DFT results

tetragonal MgAl2Se4 [I-4] by HSE -> calculated band gap 3.71 eV
tetragonal SrRu2P2 [I4/mmm] by HISS -> calculated band gap 0.00 eV
tetragonal MgTa2Zr [P4mm], with the lattice vectors of MgHf2Zr by HSE -> calculated band gap 0.00 eV
orthorhombic Rb2NaAgTiS4 [C222] by r²SCAN -> calculated band gap 2.08 eV
trigonal Hf2PtS6 [P-3m1] by HSE06+D3 -> calculated band gap 1.55 eV
monoclinic CaPb2BrCl5 [Cm] by TASK -> calculated band gap 5.48 eV
rhombohedral Ti3Mg2 [R-3m], -1.6% biaxial strain parallel to (0001) by r²SCAN -> calculated band gap 0.00 eV
ScCuS2 [R-3m] by optB86b-vdW -> calculated band gap 1.10 eV; vs experiment: ScCuS2 (P3m1): band gap 2.05 eV (powder, diffuse reflection spectroscopy)
Y3Cu2Ag [P4/mmm], on the lattice of Y3Au2Ag by GGA-PBEsol -> calculated band gap 0.00 eV
W2Cr3Si [Amm2] by HSE -> calculated band gap 0.00 eV
cubic Sc2CdGa [Fm-3m], with the lattice vectors of Sc2ZnGa by HSE -> calculated band gap 0.00 eV
rhombohedral sodium azide [R-3m] by HISS -> calculated band gap 5.87 eV
YGaO2S [P4mm] by optB88-vdW -> calculated band gap 1.65 eV
orthorhombic RhAsS [Pmn2_1] by PBEsol0 (remark: doubtful) -> calculated band gap 1.43 eV; vs experiment: RhAsS (phase not stated): band gap 1.2 eV
cubic ordered RbCl0.25Br0.75 [Pm-3m] by HSE -> calculated band gap 5.52 eV
tetragonal In3N2P [I-4m2] by HSE -> calculated band gap 0.00 eV
monoclinic Al2Ga3P3Se3 [Pm] by HSE -> calculated band gap 1.82 eV
tetragonal In2Ga2BAs5 [I-4m2], uniaxial strain ∥ [110]: +3% by HSE -> calculated band gap 0.44 eV
monoclinic Li2HgSnSeTe3 [Cm], uniaxial strain ∥ [010]: +1.6% by DD-r2SCANH -> calculated band gap 1.37 eV
orthorhombic ordered Sr0.75Ca0.25S [Cmmm] by MS0 -> calculated band gap 3.15 eV
rhombohedral Ti2ZnGa3 [R-3m] by GGA-PBEsol -> calculated band gap 0.00 eV
orthorhombic InGa2AlP4 [Amm2] by r²SCAN -> calculated band gap 1.45 eV
AlB2As2Sb [Imm2] by HSE -> calculated band gap 0.00 eV
monoclinic ordered Ca2Se0.5S2.5 [Cm] by HSE -> calculated band gap 2.49 eV
trigonal Ni2Cu2Ge [P-3m1], with the lattice vectors of Ni2Zn2Ge by GGA-PBEsol -> calculated band gap 0.00 eV
GeSc2Te4 [R-3m], +0.5% biaxial strain in the (0001) plane by r2SCAN+rVV10 -> calculated band gap 0.88 eV
In3Ga2P2Sb3 [C2], -0.8% biaxial strain in the (010) plane by evGW@r2SCAN -> calculated band gap 0.92 eV
rhombohedral ordered Si2.5Ge1.5C [R3m], at 8 GPa by GFN1-xTB (tight binding) -> calculated band gap 0.00 eV
trigonal Mg2HgSSe2 [P3m1] by HISS+SOC -> calculated band gap 1.82 eV
tetragonal ordered In0.75Ga0.25Bi [I-42m] by HSEsol+SOC -> calculated band gap 0.00 eV
CdHgS2 [C2] by HSE -> calculated band gap 1.63 eV
monoclinic Sb2Ge2O7 [C2/m], at 12 GPa by AM05 -> calculated band gap 1.54 eV